Calculated properties

GGA-PBEsol predicts that Pb5C2Ge3 (space group #119) has a density of 8.210 g/cm³, a mean distance to the nearest neighbour of 2.529 Å, a lattice constant a of 4.142 Å, a lattice constant c of 30.14 Å and a mean distance from the Pb site to its first shell of neighbours of 2.534 Å.

Measurements on BaPtSi (P213) find a = 6.633 Å. GGA-PBEsol predicts that BaPtSi (space group #198) has a density of 8.200 g/cm³, a mean distance to the nearest neighbour of 2.630 Å, a lattice constant a of 6.634 Å and a mean distance from the Si site to its 3 nearest neighbours of 2.380 Å.

GGA-PBEsol gives LaTaO2Se2 (space group #166) a density of 7.693 g/cm³, a mean distance to the nearest neighbour of 2.457 Å, a lattice constant a of 3.715 Å, a lattice constant c of 27.61 Å and a mean distance from the Se site to its 7 nearest neighbours of 2.964 Å.

GGA-PBEsol gives Sb5Al3P4As4 (space group P1) a density of 4.750 g/cm³, a mean distance to the nearest neighbour of 2.502 Å, a lattice constant a of 3.921 Å, a lattice constant b of 8.192 Å, a lattice constant c of 13.12 Å and a mean distance from the Sb site to its 4 nearest neighbours of 2.819 Å.

Experiment gives SrTiO3 (I4/mcm) a = 5.51, c = 7.798 Å (tetragonal, below 105 K). Experiment gives SrTiO3 (cubic, Pm-3m) a density of 5.15 g/cm³. GGA-PBE gives antiferrodistortive SrTiO3 a density of 4.984 g/cm³, a mean distance to the nearest neighbour of 2.115 Å, a lattice constant a of 5.564 Å, a lattice constant c of 7.900 Å and a shortest distance from Ti to another atom of 1.973 Å.

GGA-PBE predicts that CoNiB2 (space group #123) has a density of 7.372 g/cm³, a mean distance to the nearest neighbour of 2.149 Å, a lattice constant a of 2.513 Å, a lattice constant c of 4.966 Å and a mean distance from the B site to its 14 nearest neighbours of 2.312 Å.

PBE+D3(BJ) gives AlB2P3 (space group P-6m2) a density of 2.550 g/cm³, a mean distance to the nearest neighbour of 2.005 Å, a lattice constant a of 3.224 Å, a lattice constant c of 20.48 Å and a mean distance from the P site to its 3 nearest neighbours of 2.034 Å.

r2SCAN meta-GGA gives KScPb2Se6 (space group #38) a density of 4.830 g/cm³, a mean distance to the nearest neighbour of 2.759 Å, a lattice constant a of 11.26 Å, a lattice constant b of 5.398 Å, a lattice constant c of 11.00 Å and a mean distance from the Se site to its first shell of neighbours of 2.723 Å.

As measured, LuTlTe2 (α-NaFeO2 type, R-3m) has a density of 7.73 g/cm³ (X-ray density). GGA-PBEsol predicts that LuTlTe2 (space group #140) has a density of 8.142 g/cm³, a mean distance to the nearest neighbour of 3.071 Å, a lattice constant a of 8.279 Å, a lattice constant c of 7.552 Å and a mean distance from the Lu site to its 4 nearest neighbours of 2.910 Å.

GGA-PBEsol predicts that Fe2Co3Pd3 (space group #166) has a density of 10.10 g/cm³, a mean distance to the nearest neighbour of 2.423 Å, a lattice constant a of 4.146 Å, a lattice constant c of 20.13 Å and a mean distance from the Pd site to its 14 nearest neighbours of 2.698 Å.

In the lab, InN (P63mc) shows a density of 6.88 g/cm³ (wurtzite, 300 K) and a = 3.54, c = 5.74 Å (wurtzite). GGA-PBE predicts that wurtzite InN (space group #186) has a density of 6.658 g/cm³, a mean distance to the nearest neighbour of 2.183 Å, a lattice constant a of 3.580 Å, a lattice constant c of 5.788 Å and a mean distance from the In site to its 4 nearest neighbours of 2.185 Å.

When Au (Fm-3m) is measured, the density is 19.3 g/cm³ (fc cubic, 293 K) and a = 4.07 Å (fcc, 298 K). GGA-PBEsol gives fcc Au a density of 19.29 g/cm³, a mean distance to the nearest neighbour of 2.883 Å, a lattice constant a of 4.078 Å and a mean distance from the Au site to its 12 nearest neighbours of 2.883 Å.

r2SCAN meta-GGA gives Al2NP (space group P-3m1) a density of 3.545 g/cm³, a mean distance to the nearest neighbour of 2.197 Å, a lattice constant a of 2.972 Å, a lattice constant c of 6.058 Å and a mean distance from the Al site to its 3 nearest neighbours of 2.092 Å.

GGA-PBE gives CoRh2O4 (space group #227) (-1.5% biaxial strain in the (001) plane) a density of 7.051 g/cm³, a mean distance to the nearest neighbour of 1.993 Å, a shortest distance from Co to its first shell of neighbours of 1.967 Å, a longest distance from Co to its first shell of neighbours of 1.967 Å and a strain normal to the (001) plane of 1.664 %.

rev-vdW-DF2 predicts that SrGeS2 (space group Pmc21) has a density of 4.023 g/cm³, a mean distance to the nearest neighbour of 2.528 Å, a lattice constant a of 4.086 Å, a lattice constant b of 4.099 Å, a lattice constant c of 11.06 Å and a mean distance from the Sr site to its 8 nearest neighbours of 3.089 Å.

r²SCAN+D3(BJ) predicts that NbGe2Sb (space group P3m1) has a density of 6.144 g/cm³, a mean distance to the nearest neighbour of 2.659 Å, a lattice constant a of 4.058 Å, a lattice constant c of 20.47 Å and a mean distance from the Nb site to its first shell of neighbours of 2.731 Å.

r2SCAN meta-GGA gives Sn4S2SeTe (space group #119) a density of 5.662 g/cm³, a mean distance to the nearest neighbour of 2.905 Å, a lattice constant a of 6.043 Å, a lattice constant c of 11.97 Å and a mean distance from the Sn site to its 6 nearest neighbours of 3.014 Å.

GGA-PBE gives Al6Te7 (space group #11) a density of 4.972 g/cm³, a mean distance to the nearest neighbour of 2.758 Å, a lattice constant a of 9.536 Å, a lattice constant b of 4.182 Å, a lattice constant c of 17.91 Å and a β of the conventional cell of 99.29 °.

When MnTe2 (Pa-3) is measured, the density is 6.15 g/cm³ (from lattice constant). rev-vdW-DF2 gives MnTe2 (space group #194) a density of 6.854 g/cm³, a mean distance to the nearest neighbour of 2.676 Å, a lattice constant a of 3.661 Å, a lattice constant c of 12.95 Å and a shortest distance from Mn to another atom of 2.676 Å.

GGA-PBEsol gives NiCuAl3 (space group #156) a density of 4.833 g/cm³, a mean distance to the nearest neighbour of 2.425 Å, a lattice constant a of 4.062 Å, a lattice constant c of 4.885 Å and a mean distance from the Ni site to its 11 nearest neighbours of 2.546 Å.

In the lab, Li2O (Fm-3m) shows a density of 2.013 g/cm³ (CaF2 type) and a = 4.62 Å (fluorite, X-ray diffraction). r2SCAN meta-GGA gives Li2O (space group Fm-3m) a density of 2.076 g/cm³, a mean distance to the nearest neighbour of 1.980 Å, a lattice constant a of 4.573 Å and a mean distance from the O site to its 8 nearest neighbours of 1.980 Å.

GGA-PBEsol gives LiBiS2 (space group #166) a density of 5.598 g/cm³, a mean distance to the nearest neighbour of 2.722 Å, a lattice constant a of 3.925 Å, a lattice constant c of 18.68 Å and a mean distance from the Bi site to its 6 nearest neighbours of 2.808 Å.

GGA-PBEsol gives Sc2InAlN4 (space group R3m) (R3m order with 30% unlike pairs) a density of 5.513 g/cm³, a mean distance to the nearest neighbour of 2.188 Å, a lattice constant a of 3.139 Å and a lattice constant c of 60.95 Å.

GGA-PBE predicts that TaWMo2 (space group #225) has a density of 14.10 g/cm³, a mean distance to the nearest neighbour of 2.771 Å, a lattice constant a of 6.400 Å and a mean distance from the Ta site to its 8 nearest neighbours of 2.771 Å.

GGA-PBE gives Co3NiSi8 (space group #221) (-1.5% biaxial strain in the (110) plane) a density of 5.026 g/cm³, a mean distance to the nearest neighbour of 2.297 Å, a shortest distance from Co to its first shell of neighbours of 2.295 Å, a longest distance from Co to its first shell of neighbours of 2.316 Å and a strain normal to the (110) plane of 1.223 %.

GGA-PBE gives Ag2TaNbO6 (space group #8) a density of 7.583 g/cm³, a mean distance to the nearest neighbour of 2.079 Å, a lattice constant a of 5.675 Å, a lattice constant b of 5.666 Å, a lattice constant c of 7.975 Å and a β of the conventional cell of 90.08 °.

GGA-PBE predicts that GaAl2N3 (space group Cm) (Cm order with 50% unlike pairs) has a density of 4.168 g/cm³, a mean distance to the nearest neighbour of 1.911 Å, a lattice constant a of 11.57 Å, a lattice constant b of 3.158 Å, a lattice constant c of 7.475 Å and a β of the conventional cell of 104.9 °.

GGA-PBEsol gives ZnHgTe2 (space group #156) a density of 6.935 g/cm³, a mean distance to the nearest neighbour of 2.685 Å, a lattice constant a of 4.435 Å, a lattice constant c of 7.326 Å and a mean distance from the Zn site to its 4 nearest neighbours of 2.669 Å.

GGA-PBEsol predicts that La2CoTiO6 (space group #123) has a density of 7.022 g/cm³, a mean distance to the nearest neighbour of 2.050 Å, a lattice constant a of 3.873 Å, a lattice constant c of 7.578 Å and a mean distance from the Co site to its 6 nearest neighbours of 1.917 Å.

In experiments on KBr (rocksalt, Fm-3m), the density is 2.75 g/cm³. GGA-PBEsol gives KBr (space group #216) a density of 2.046 g/cm³, a mean distance to the nearest neighbour of 3.154 Å, a lattice constant a of 7.284 Å and a shortest distance from K to another atom of 3.154 Å.

In experiments on ZnF2 (P42/mnm), the density is 4.84 g/cm³ (tetragonal). GGA-PBEsol predicts that tetragonal ZnF2 (remark: doubtful) has a density of 4.908 g/cm³.

Experimentally, NaFeO2 (phase not stated) has a density of 4.05 g/cm³. GGA-PBEsol predicts that NaFeO2 (space group #12) has a density of 4.433 g/cm³, a lattice constant a of 5.337 Å, a lattice constant b of 2.945 Å, a lattice constant c of 5.588 Å, a β of the conventional cell of 109.0 ° and a mean distance from the Fe site to its 6 nearest neighbours of 2.032 Å.